DFT results

crystal & space group & case & method & result & experiment \\
\hline
LiBiCl$_{4}$ & C2/m, monoclinic & - & HSE06@PBE & calculated E$_{g}$^dir 4.032 eV & - \\
wurtzite InP & P6$_{3}$mc, hexagonal & +2.4% strain applied along the [0001] axis & GW (G0W0 from LDA) & calculated electronic band gap 1.07 eV & InP (P63mc): band gap = 1.42 eV (nanostructure, 300 K, photoluminescence) \\
Pb$_{4}$SnSeTe$_{4}$ & Imm2, orthorhombic & +1.2% strain applied along the [001] axis & DFT (PBE) & first-shell Sn bond distance (max.) 3.236 Å; average transverse strain -0.258 % & - \\
AlGaAs2 & P1 & - & PBEsol+D3 & V/N 22.8 Å³ per atom & - \\
ZrSiC$_{2}$ & P6$_{3}$mc, hexagonal & - & DFT (PBE) & formation enthalpy -0.03 eV atom⁻¹ & - \\
Sb$_{2}$FeGaO$_{6}$ & R3, rhombohedral & under biaxial strain of -2% in the (0001) plane & DFT (PBE) & calculated electronic band gap 0.92 eV & - \\
WN & P6$_{3}$mc, hexagonal & - & DFT (r2SCAN) & K$_{0}$ 328 GPa & WN (P-6m2): bulk modulus = 383 GPa \\
NbW & Cmmm & at 12 GPa & SCAN & V/N 15.8 Å³ per atom & - \\